LDA (VWN) gives CaCdYZn [P4mm] a computed VBM–CBM gap of 0.00 eV. HISS gives Zr3Ga [Pm-3m] a computed VBM–CBM gap of 0.00 eV. TM predicts that SrBiBO4 [C2/m] (on the lattice of BaBiBO4) has a computed VBM–CBM gap of 3.03 eV. HSE06 hybrid DFT predicts that Ca2Sb2O7 [C2/m] has a computed VBM–CBM gap of 4.40 eV. Experimentally, Ca2Sb2O7 (Imma) has a band gap of 4.02 eV. B3LYP gives MoN2 [P63/mmc] (at 10 GPa) a computed VBM–CBM gap of 2.12 eV. DD-RSH-CAM predicts that Cs2CdGeS4 [I-4] has a computed VBM–CBM gap of 4.07 eV. HSE06 hybrid DFT predicts that Al3B3As4Sb2 [P3m1] ((0001)-plane biaxial strain: +0.75%) has a computed VBM–CBM gap of 0.00 eV. OFR2 gives La3CoSn [Pm-3m] ((111)-plane biaxial strain: +1.6%) a computed VBM–CBM gap of 0.00 eV. EV93 gives Sr2GaPO6 [Fm-3m] a computed VBM–CBM gap of 1.37 eV. DFT (PBEsol) predicts that BeP [C2/m] has a computed VBM–CBM gap of 0.00 eV. evGW0@r2SCAN gives LiGaO2 [I41/amd] a computed VBM–CBM gap of 6.07 eV. As measured, LiGaO2 (Pna21) has a band gap of 5.6 eV (powder, optical band gap). TASK gives MgSnN2 [I-42d] a computed VBM–CBM gap of 2.17 eV. In the lab, MgSnN2 (alloy, Fm-3m) shows a band gap of 2.3 eV.